## La<sub>5</sub>Ge<sub>3</sub> in P6<sub>3</sub>/mcm, No. 193
r2SCAN results
remark: the magnetic order is undecided
largest atomic moment: 0.14 μB
magnetisation: 0.06 T

## Rb<sub>2</sub>Ir<sub>3</sub>O<sub>8</sub> in C2/m, No. 12
r2SCAN results
largest atomic moment: 0.53 μB
magnetisation: 0.00 T

## La10Sn3Sb3 in P-62m
r²SCAN+rVV10 results
largest atomic moment: 0.42 μB
magnetisation: 0.14 T
size of the spin polarisation at Fermi level: 12 %
lead of parallel spins over the best other order: 18 meV per magnetic atom

## Sr<sub>7</sub>Ti<sub>6</sub>Ir<sub>2</sub>NbO<sub>24</sub> in P1, No. 1
r2SCAN results
remark: the magnetic order is undecided
largest atomic moment: 0.45 μB
magnetisation: 0.02 T
lead of parallel spins over the best other order: 0.0 meV per magnetic atom

## calcite-type FeBO<sub>3</sub>
r2SCAN results
largest atomic moment: 3.94 μB
magnetisation: 0.00 T
lead of parallel spins over the best other order: -165 meV per magnetic atom
observed: ordered moment 4.7 μB (for Fe, 77 K), saturation magnetisation 0.0115 T (300 K, weak net magnetisation of antiferromagnet)

## inverse Heusler Fe<sub>2</sub>CoAl
r2SCAN results
largest atomic moment: 2.76 μB
magnetisation: 1.54 T
size of the spin polarisation at Fermi level: 56 %
lead of parallel spins over the best other order: 100 meV per magnetic atom

## MnPt<sub>2</sub>Al<sub>4</sub> in R-3m, No. 166
r²SCAN+rVV10 results
largest atomic moment: 3.63 μB
magnetisation: 0.00 T
size of the spin polarisation at Fermi level: 0.00 %
lead of parallel spins over the best other order: -24 meV per magnetic atom

## Ti5Mn7 in P-3m1
r2SCAN results
largest atomic moment: 2.64 μB
magnetisation: 0.51 T
size of the spin polarisation at Fermi level: 6 %

## VCuAl2 in P4/mmm
r²SCAN+rVV10 results
largest atomic moment: 1.38 μB
magnetisation: 0.00 T
size of the spin polarisation at Fermi level: 0.00 %

## Sc6Ga2O in Fm-3m
r²SCAN+rVV10 results
largest atomic moment: 0.28 μB
magnetisation: 0.26 T
size of the spin polarisation at Fermi level: 70 %
lead of parallel spins over the best other order: 5 meV per magnetic atom

## VSi<sub>23</sub>O<sub>48</sub> in P1, No. 1
r2SCAN results
remark: the magnetic order is undecided
largest atomic moment: 0.72 μB
magnetisation: 0.01 T
lead of parallel spins over the best other order: 0.0 meV per magnetic atom

## Na<sub>2</sub>VF<sub>5</sub> in P2<sub>1</sub>/c, No. 14
r²SCAN+rVV10 results
remark: the magnetic order is undecided
largest atomic moment: 1.50 μB
magnetisation: 0.00 T
lead of parallel spins over the best other order: -1 meV per magnetic atom

## D019 Fe<sub>3</sub>Ga
r2SCAN results
largest atomic moment: 2.61 μB
magnetisation: 1.76 T
size of the spin polarisation at Fermi level: 22 %
lead of parallel spins over the best other order: 61 meV per magnetic atom
observed: Fe3Ga (Fm-3m): ordered moment 1.7 μB (for Fe)

## Co<sub>2</sub>Ni<sub>7</sub> in P-31m, No. 162
r2SCAN results
largest atomic moment: 1.99 μB
magnetisation: 1.08 T
size of the spin polarisation at Fermi level: 73 %
lead of parallel spins over the best other order: 36 meV per magnetic atom

## Sc<sub>4</sub>Mn<sub>4</sub>Si<sub>7</sub> in I4/mmm, No. 139
r2SCAN results
largest atomic moment: 2.35 μB
magnetisation: 0.00 T
size of the spin polarisation at Fermi level: 0.00 %
lead of parallel spins over the best other order: -50 meV per magnetic atom

## TbFe6Ga6 in Immm
r2SCAN results
remark: 4f moments left out
largest atomic moment: 2.46 μB
magnetisation: 0.83 T
size of the spin polarisation at Fermi level: 45 %
lead of parallel spins over the best other order: 8 meV per magnetic atom

## HfTi<sub>2</sub>Sn in Cmcm, No. 63
r2SCAN results
largest atomic moment: 0.73 μB
magnetisation: 0.00 T
size of the spin polarisation at Fermi level: 0.00 %
lead of parallel spins over the best other order: -23 meV per magnetic atom

## Cs<sub>2</sub>TaI<sub>6</sub> in Fm-3m, No. 225
r²SCAN+rVV10 results
largest atomic moment: 0.69 μB
magnetisation: 0.03 T
lead of parallel spins over the best other order: 5 meV per magnetic atom

## NiNb<sub>4</sub>Se<sub>8</sub> in P6<sub>3</sub>/mmc, No. 194
r2SCAN results
largest atomic moment: 1.18 μB
magnetisation: 0.08 T
size of the spin polarisation at Fermi level: 5 %
lead of parallel spins over the best other order: 26 meV per magnetic atom

## Zr<sub>2</sub>ReFe<sub>3</sub> in R-3m, No. 166
r2SCAN results
largest atomic moment: 2.58 μB
magnetisation: 0.00 T
size of the spin polarisation at Fermi level: 0.00 %
lead of parallel spins over the best other order: -22 meV per magnetic atom

## FeZn in P4/mmm
r2SCAN results
largest atomic moment: 2.73 μB
magnetisation: 1.18 T
size of the spin polarisation at Fermi level: 38 %
lead of parallel spins over the best other order: 50 meV per magnetic atom

## GdAl<sub>2</sub>Si<sub>2</sub> in P-3m1, No. 164
r2SCAN results
remark: the magnetic order is undecided
largest atomic moment: 7.10 μB
magnetisation: 0.83 T
size of the spin polarisation at Fermi level: 18 %
lead of parallel spins over the best other order: 1 meV per magnetic atom

## YbNiAl<sub>2</sub> in Cmcm, No. 63
r2SCAN results
remark: the magnetic order is undecided
largest atomic moment: 0.30 μB
magnetisation: 0.00 T
size of the spin polarisation at Fermi level: 0.00 %
lead of parallel spins over the best other order: -1 meV per magnetic atom

## NdTiGe in P4/nmm, No. 129
r2SCAN results
remark: 4f moments left out; the magnetic order is undecided
largest atomic moment: 0.79 μB
magnetisation: 0.28 T
size of the spin polarisation at Fermi level: 21 %
lead of parallel spins over the best other order: 0.0 meV per magnetic atom
observed: ordered moment 2.48 μB (for Nd, 2 K, neutron powder diffraction)